DFT results

With DFT-PBEsol, we obtain for Ga2SbP2As (Imm2) a ΔHf of -0.07 eV atom⁻¹. Calculations on Si2SbAsTe5 (P3m1) (P3m1 ordered phase, 10% dissimilar pairs) with DFT (LDA) (remark: doubtful: it includes the strain energy of another functional's geometry) yield a ΔHf of 0.05 eV atom⁻¹. Calculations on FeCo4Ni (P3m1) (under biaxial strain of +0.5% in the (0001) plane) with DFT-PBEsol yield an a of 2.477 Å, a lattice parameter c of 12.03 Å, a mass density of 9.096 g cm⁻³, an average distance from each atom to its closest neighbor of 2.443 Å, a minimum first-shell distance around Co of 2.428 Å and a largest Co–ligand distance in the first coordination shell of 2.515 Å. Calculations on Sn7SSe3Te3 (Cm) (same cell size and shape as Pb7SSe3Te3) with DFT (r2SCAN) yield an average distance from each atom to its closest neighbor of 2.834 Å and a mean Sn-site bond distance (CN = 6) of 3.170 Å. With HSE06@PBE, we obtain for monoclinic HfO2 (P21/c) a calculated direct gap Eg,dir of 5.971 eV. Experimentally, it has a smallest direct gap of 5.61 eV (monoclinic, powder, 300 K, diffuse reflectance). Calculations on FeMoSi2 (P2_1) with DFT-PBE yield a mean density of states in a window of roughly ±0.2 eV centred on EF of 0.756 states/eV per atom, a spin polarisation of the electronic states near the Fermi level of 0.61 % and a largest local spin magnetic moment μ_spin of 0.644 μ_B. Calculations on Os2HgZn4Ga (R-3m) with DFT-PBE yield a mass density of 12.55 g cm⁻³, an average distance from each atom to its closest neighbor of 2.643 Å, an a of 4.391 Å, a lattice parameter c of 21.69 Å and a mean Hg-site bond distance (CN = 8) of 2.718 Å. Calculations on θ-tantalum mononitride (P-6m2) with DFT-PBE yield an atomic volume of 10.9 Å^3/atom. As measured, it has a volume of 10.78 Å³/atom (diffraction). Calculations on Ta2Nb3C5 (Amm2) (same cell size and shape as Ta2Nb3N5) with DFT-PBE yield an average distance from each atom to its closest neighbor of 2.232 Å and a mean C-site bond distance (CN = 6) of 2.236 Å. Calculations on chromium sulfur bromide (Pmmn) (under an applied pressure of 2 GPa) with HSEsol yield a net spin moment of 1.00 μB/atom. When CrSBr (orthorhombic layered van der Waals, Pmmn) at ambient pressure is measured, the saturation moment per atom is 0.9167 μB (single crystal, in a saturating field, magnetization). Calculations on PtCuSn2 (P-3m1) with DFT (r2SCAN) (remark: doubtful: it includes the strain energy of another functional's geometry) yield a ΔHf of -0.32 eV atom⁻¹. Calculations on alpha-germanium (under an applied pressure of 8 GPa) with rSCAN yield an atomic volume of 20.9 Å^3/atom. Measurements on Ge (Fd-3m) at ambient pressure find a volume of 22.64 Å³/atom (298 K, diffraction). Calculations on tetragonal SRO (I4/mcm) (under biaxial strain of +1% in the (110) plane) with DFT (r2SCAN) yield an atomic volume of 12.4 Å^3/atom. Experimentally, unstrained SrRuO3 (Pnma) has a volume of 12.08 Å³/atom (diffraction). Calculations on IrPtGeSi (Pm) (+3% equibiaxial strain in (001), other strain components zero) with DFT-PBE yield a mean density of states in a window of roughly ±0.2 eV centred on EF of 0.183 states/eV per atom, an E_strain of 32.87 meV/atom and a mean in-plane stress σ∥ (positive = tensile) of 10.43 GPa. Calculations on Nb2RuAg (P4/mmm) with MACE-MPA-0 (machine-learned potential) yield an incompressibility of 146 GPa. With PBE+U, we obtain for AgPdVF6 (P31c) a net spin moment of 0.00 μB/atom.